Simulation summary

## Hf3S3SeTe2 (P31m)
DFT-LDA results
calculated band gap E_g: 0.0 eV

## ScNaTe2 (P-42_1m)
r2SCAN meta-GGA results
calculated band gap E_g: 0.9 eV
experimental value: ScNaTe2 (R-3m): band gap = 1.2 eV (powder, optical absorption)

## SrHfO3 (C2/m)
HSE06 hybrid DFT results
calculated band gap E_g: 5.3 eV
experimental value: SrHfO3 (cubic perovskite, Pm-3m): band gap = 6.1 eV

## Al3PAs2 (Imm2), at a pressure of 8 GPa
DFT-LDA results
calculated band gap E_g: 1.1 eV

## FrLi3S2 (P-3m1)
DD-RSH-CAM+SOC results
calculated band gap E_g: 5.0 eV

## Ag2AlAsS4 (P1)
PBEsol+D3 results
calculated band gap E_g: 1.1 eV

## ordered Mg0.5Zn0.5O (R3m), (10-10) biaxial strain, ε = +3.6%
r2SCAN meta-GGA results
calculated band gap E_g: 2.0 eV
experimental value: Mg0.5Zn0.5O (alloy): band gap = 4.5 eV (film)

## RbGaF4 (P4/mmm)
optB88-vdW results
calculated band gap E_g: 5.3 eV